Task: estimate the HSE06@PBE result for B1 sodium fluoride.
Answer: theoretical bandgap 8.24 eV
Measurements on it find a band gap of 12.0 eV (298 K, approximate value).

Q: What does PBEsol give for LaPdBiSb in P4/nmm?
A: The theoretical bandgap is 0.00 eV.

Task: estimate the PBE result for Mg7V intermetallic in I4/mmm (-1.2% biaxial strain in the (110) plane).
Answer: theoretical bandgap 0.00 eV

Task: estimate the PBEsol result for TiW4Ru5 intermetallic in P4/mmm.
Answer: theoretical bandgap 0.00 eV

Q: What does mBJ give for scandium aluminum nitride (Sc5AlN6) in P2/m (-3% uniaxial strain along [001])?
A: The theoretical bandgap is 0.95 eV.

Task: estimate the PBE result for CrN in I4/mmm (+1.5% shear strain between [110] and [001]).
Answer: theoretical bandgap 0.00 eV

Q: What does r2SCAN give for alpha-silver antimony sulfide in C2/c (+1.5% uniaxial strain along [001])?
A: The theoretical bandgap is 1.55 eV.
Experiment gives unstrained AgSbS2 (miargyrite, C2/c) a band gap of 1.7 eV.

Q: What does PBE+D3(BJ) give for tungsten disulphide (WS2) in P63/mmc (+3% uniaxial strain along [11-20], other dimensions held)?
A: The theoretical bandgap is 0.89 eV.
In experiments on unstrained WS2 (P63/mmc), the band gap is 1.32 eV (indirect, bulk).

Task: estimate the PBEsol result for GaBi5 intermetallic in P-62m.
Answer: theoretical bandgap 0.00 eV

Q: What does PBEsol give for TiWCo3Al3 intermetallic in R-3m?
A: The theoretical bandgap is 0.00 eV.

Q: What does HSE06+D3(BJ)-ATM give for hafnium zirconium titanium oxide (HfZrTi2O8) in Pmm2?
A: The theoretical bandgap is 3.59 eV.

Task: estimate the r2SCAN result for CoPtSi4 in R-3m (on the lattice of CoNiSi4).
Answer: theoretical bandgap 0.00 eV

Q: What does rev-vdW-DF2 give for MoSSe in P-6m2?
A: The theoretical bandgap is 0.67 eV.
In experiments on MoSSe (P3m1), the band gap is 1.96 eV (film, 1 layer, 13 K, scanning tunnelling spectroscopy).

Task: estimate the HSE06 result for Sn2GeS3 in P-3m1 (remark: doubtful: the step to a band edge, which was taken from another method's bands, may not hold here).
Answer: theoretical bandgap 0.00 eV

Q: What does PBEsol0 give for GeSb4SnTe8 in Cm (-1% uniaxial strain along [001]) (remark: doubtful: the step to a band edge, which was taken from another method's bands, may not hold here)?
A: The theoretical bandgap is 0.98 eV.

Q: What does r2SCAN give for Mg3Hg in Pm-3m?
A: The theoretical bandgap is 0.00 eV.
In experiments on Mg3Hg (hP8 (Na3As), P63/mmc), the band gap is 0 eV (a metal, no gap).

Task: estimate the HSE06@PBE result for Mo2S3Se in P3m1 (+2.4% shear strain between [11-20] and [0001]).
Answer: theoretical bandgap 1.16 eV
In the lab, Mo2S3Se (alloy, P63/mmc) shows an optical gap of 1.79 eV (1 layer, photoluminescence).

Q: What does PBEsol give for MgZn2S3 in P3m1?
A: The theoretical bandgap is 2.24 eV.

Task: estimate the HSE06@PBE result for CdI2-type magnesium bromide in P-3m1.
Answer: theoretical bandgap 5.55 eV
As measured, it has a band gap of 8.2 eV.

Q: What does PBE give for γ-Si3N4 in Fd-3m?
A: The theoretical bandgap is 3.42 eV.
Measurements on Si3N4 (Fd-3m) find a band gap of 4.85 eV (powder, soft X-ray emission and absorption).

Q: What does HSE06 give for potassium lanthanum hafnium oxide (KLaHf2O6) in Fm-3m (at 8 GPa)?
A: The theoretical bandgap is 4.73 eV.

Q: What does PBE give for aluminum scandium indium nitride (AlSc2InN4) in I4/mmm?
A: The theoretical bandgap is 0.79 eV.

Q: What does rVV10 give for GaGe2ScTe5 in P3m1 (-1% biaxial strain in the (0001) plane)?
A: The theoretical bandgap is 0.00 eV.

Q: What does LDA give for Al2GaNP2 in Imm2 (on the lattice of GaAl2NAs2)?
A: The theoretical bandgap is 0.27 eV.